Computed values

According to MACE-MPA-0 (machine-learned potential), La4HfZr3O14 (R-3m) has an isotropic shear modulus μ (Hill approximation) of 82.87 GPa, a Young's modulus (Voigt–Reuss–Hill average) of 213.1 GPa, a maximum phonon frequency at Γ (simulation cell) of 712.3 cm⁻¹, a formation energy referenced to the Fd$\bar{3}$m phases of La$_2$Zr$_2$O$_7$ and La$_2$Hf$_2$O$_7$ of -0.584 meV per atom, a VRH Poisson's ratio of 0.286 and a polycrystalline longitudinal sound velocity of 6.581 km/s. At the MS2 level, the neutral point defect $\mathrm{Ga_{Cr}}$ in CrGaO$_3$ (R3c, No. 161) (40-atom cell, from the pure elements) (remark: doubtful: it includes the strain energy of another functional's geometry) shows a formation enthalpy of 0.91 eV. At the SevenNet-l3i5 (machine-learned potential) level, a (100) slab of Co$_2$NiCu (I4/mmm, No. 139) (5.1 Å film) shows an E$_{surf}$ of 2.14 J m-2. According to MACE-MPA-0 (machine-learned potential), the neutral point defect $\mathrm{V_{O}}$ (site 2 of 4) in Ti$_2$GeSiO$_8$ (C2, No. 5) (24-atom cell, from the pure elements) has a formation enthalpy of 5.68 eV. According to DFT (PBEsol), the neutral point defect $\mathrm{V_{Ni}}$ in Li$_2$FeNiO$_4$ (I$\bar{4}$m2, No. 119) (32-atom cell) has a DOS near E$_F$ (about ±0.4 eV) of 0.388 states/eV per atom, a spin polarization near the Fermi level of -36.36 %, a net spin magnetisation per cell of 13.05 μB and a maximum atom-resolved spin moment of 2.780 μB. According to DFT (PBE), C14 SrMg$_2$ (remark: doubtful: it includes the strain energy of another functional's geometry) has a formation enthalpy of -0.09 eV per atom. Measurements on it find a formation enthalpy of -21.3 kJ/mol (MgZn2 type (C14), 298 K). At the DFT (PBE) level, a slab cut parallel to the (110) plane of InAs (indium(III) arsenide) (about 13 Å thick, with Sb for the outermost As) shows an ionization potential (IP) of 4.52 eV. According to MACE-MPA-0 (machine-learned potential), a (110) slab of RuFe$_2$Ni (P4/mmm, No. 123) (8.4 Å film) has an E$_{surf}$ of 2.00 J m-2. According to SevenNet-0 (machine-learned potential), the neutral point defect $\mathrm{F_{i}}$ in CuAu-ordered InGaP$_2$ (32-atom cell, from the pure elements) has a formation enthalpy of -1.14 eV. At the DFT (PBEsol) level, a (11$\bar{2}$0) slab of KSbO$_3$ (potassium metaantimonate) (R$\bar{3}$, No. 148) (10.8 Å film) shows an electron affinity χ of 4.01 eV. At the revPBE level, α-germanium monosulfide shows a calculated minimum direct band gap of 1.214 eV. As measured, GeS (Pnma) has a smallest direct gap of 1.7 eV (single crystal, 20 K, photoreflectance). At the DFT (PBE) level, a (11$\bar{2}$0) slab of Ga$_2$NAs (R3m, No. 160) (5.4 Å film) shows an electron affinity χ of 4.53 eV.